Calculated properties

crystal & symmetry & observed & method & average volume per atom [Å³/atom] \\
\hline
β-NaMnO$_{2}$ & - & volume = 10.84 Å³/atom (diffraction) & PBE & 11 \\
Lu$_{2}$Co$_{9}$Pt$_{7}$ & P4/mmm & - & PBEsol & 13 \\